DFT results

| compound | symmetry | system | functional | calculated band gap [eV] | experiment |
|---|---|---|---|---|---|
| Li$_4$AgF$_5$ | I4/mmm, #139 | - | HSE | 2.30 | - |
| TaMoS2Te2 | P3m1 | - | RPBE | 0.00 | - |
| In5Al3N8 | C2/m | - | SCAN | 1.55 | - |
| Ba$_2$ZrSnO$_6$ | P4/mmm, #123 | - | AM05 | 2.29 | BaZr0.5Sn0.5O3 (alloy, Pm-3m): band gap 4.2 eV (UV-vis diffuse reflectance at room temperature) |
| HfWO$_5$ | I4mm, #107 | - | AM05 | 1.50 | - |
| BaPd$_2$Sb$_2$ | P4/mmm, #123 | +2% (001) biaxial strain | DFT-LDA | 0.00 | - |
| NbRe | Cmmm | - | DFT-LDA | 0.00 | NbRe (phase not stated): band gap 0 eV (a metal, no gap) |
| La2FeScO6 | P4/mmm | at 5 GPa | GGA-PBEsol | 0.00 | - |
| K$_3$RbSeTe$_4$ | R3m, #160 | - | DFT-LDA | 0.89 | - |
| Mg2CdZnS4 | P4mm | - | GGA-PBE | 0.60 | - |
| TiNbN2 | P4/mmm | -1% uniaxial strain along [110] | r²SCAN | 0.00 | - |
| AlBBi$_2$ | R3m, #160 | at 3 GPa | GGA-PBE | 0.00 | - |
| CrMoN$_2$ | P6$_3$/mmc, #194 | +3.6% (0001) biaxial strain | r²SCAN | 0.00 | - |
| In$_3$GaTe$_4$ | I422, #97 | +1.5% (001) biaxial strain | GGA-PBEsol | 0.00 | - |
| GaAl5Sb6 | Pm | - | HSE06@PBE | 1.44 | - |
| AuCu$_2$AsS$_4$ | P$\bar{4}$2m, #111 | - | PBEsol+D3 | 0.00 | - |
| MgZnIn$_4$O$_8$ | F$\bar{4}$3m, #216 | at 6 GPa | GGA-PBE | 1.71 | - |
| Zn$_2$TeSe | P$\bar{4}$m2, #115 | +0.5% (100) biaxial strain | RPBE | 0.90 | unstrained ZnSe0.5Te0.5 (alloy, F-43m): band gap 2.3 eV |
| rhombohedral BaTiO$_3$ | R3m, #160 | -1.6% (0001) biaxial strain | HSE | 3.92 | unstrained BaTiO3 (tetragonal, P4mm): band gap 3.2 eV (approximate) |
| CuZnSe$_2$ | R3m, #160 | +1% (0001) biaxial strain | GGA-PBE | 0.00 | - |
| Zr$_2$TiSiO$_8$ | Cmmm, #65 | -3% uniaxial deformation along [100] | r²SCAN | 2.13 | - |
| Cu3NbSe3S | R3m | - | RPBE | 1.39 | - |
| Ti4Si3Ge | P2/m | at 10 GPa | GGA-PBE | 0.00 | - |
| SiTeO$_4$ | Cmmm, #65 | - | GGA-PBE | 0.32 | - |
| PbPS$_3$ | - | free-standing 2D crystal, ε$_{biax}$ = +1% in plane | LAK | 2.51 | - |
| YGaP$_2$ | P3m1, #156 | lattice parameters set to InGaP$_2$ values | GW (G0W0 from PBE) | 1.13 | - |
| Pd$_3$AlPb$_2$I$_2$ | Imm2, #44 | - | GGA-PBE | 0.00 | - |
| B$_4$N$_3$Sb | Pmm2, #25 | - | HSE03 | 0.00 | - |
| Cd$_3$Sn$_5$O$_8$ | P4mm, #99 | - | PBE+D3(BJ) | 0.00 | - |
| alpha-PbO2-type GeO2 | Pbcn | - | HSE06@PBE | 3.12 | GeO2 (rutile, P42/mnm): band gap 4.68 eV (10 K, optical absorption) |
| Mg4As2S | P-6m2 | P-6m2 order with 100% unlike pairs | HSE | 1.30 | - |
| monoclinic NiP$_2$ | C2/c, #15 | -0.8% (100) biaxial strain | DFT-LDA | 0.26 | unstrained NiP2 (C2/c): optical gap 0.73 eV (300 K, direct) |